Simulation summary

* Nb6GaPb [Pm-3]: PBE density 9.457 g/cm³, mean distance to the nearest neighbour 2.638 Å, lattice constant a 5.272 Å, mean distance from the Nb site to its 14 nearest neighbours 3.064 Å
* Sr2SO5 [C2/m]: PBEsol (remark: without LO-TO splitting) highest zone-center phonon frequency 1114 cm-1
* Ru3NiCuAl3 [Amm2], +1% biaxial strain in the (001) plane: MACE-MPA-0 (machine-learned potential) volume 13.3 Å³/atom
* TiSn3S8 [P-3m1]: PBE+D3(BJ) volume 21.5 Å³/atom
* ordered Si0.5Ge0.5 [Pmma]: PET-OMat-S (machine-learned potential) elastic Debye temperature 434.9 K
* GaP [P6_3mc], using the InP cell parameters: GFN1-xTB (tight binding) lowest optical phonon at the zone centre (negative if imaginary) 76.43 cm⁻¹
* PtHgO2 [P2_1/c]: PBEsol lattice constant a 5.007 Å, lattice constant b 4.463 Å, lattice constant c 5.416 Å, density 11.94 g/cm³, mean distance to the nearest neighbour 2.031 Å, β of the conventional cell 100.5 °
* Pt3SSe5 [P3m1], +3% biaxial strain in the (0001) plane: LDA density of states within about 0.2 eV of the Fermi level 0.229 states/eV per atom
* AlGaPAs [Pmc21], at 2 GPa: GFN1-xTB (tight binding) volume 21.6 Å³/atom
* MoVTe2Se2 [P3m1]: PBEsol net magnetic moment 0.13 μB/atom
* ordered Sc0.875Al0.125N [Fmm2]: MACE-MPA-0+D3(BJ) (machine-learned potential) (remark: without LO-TO splitting) highest zone-center phonon frequency 583 cm-1
* SnBr4 [P2_1/c], [010]–[001] shear strain: +1.5%: HSE06@PBE calculated smallest direct gap 3.686 eV
* ZrBr [R-3m], (0001) biaxial strain, ε = +1.6%: PBE+D3(BJ) strain normal to the (0001) plane -0.732 %
* B4 MgO, pressurized to 4.5 GPa: SCAN calculated band gap 4.25 eV; vs measured: MgO (Fm-3m) at ambient pressure: band gap 7.8 eV
* Mg4GeHfO8 [P3m1]: SevenNet-0 (machine-learned potential) elastic constant C44 13.91 GPa
* Sr2ZrSnO6 [P4/mmm]: PW91 calculated smallest direct gap 3.112 eV
* WBC [P-6m2]: PET-OMat-S (machine-learned potential) (remark: without LO-TO splitting) highest zone-center phonon frequency 1122 cm-1
* monoclinic Cu2SnS3, (001) biaxial strain, ε = -2%: r2SCAN+rVV10 (remark: doubtful: the gap is so narrow that the bands may be crossed or inverted) calculated smallest direct gap 0.025 eV
* ZnO [F-43m]: GW (G0W0 from PBE) calculated smallest direct gap 1.745 eV; vs measured: band gap 3.27 eV (zinc blende)
* Pd4FePt3 [I4/mmm]: PET-OMat-S (machine-learned potential) lowest optical phonon at the zone centre (negative if imaginary) 56.38 cm⁻¹
* WTe2 [R3m]: rev-vdW-DF2 volume 25.7 Å³/atom
* PtNiCuAl3 [P3m1]: TPSS (remark: doubtful: it includes the strain energy of another functional's geometry) formation energy -0.63 eV/atom
* Hf2TiN3 [Immm], +3% biaxial strain in the (010) plane: PBEsol volume 11.3 Å³/atom
* fluorite CaF2, [001]–[110] shear strain: +6.75%: revPBE mean electron effective mass 0.56 m_e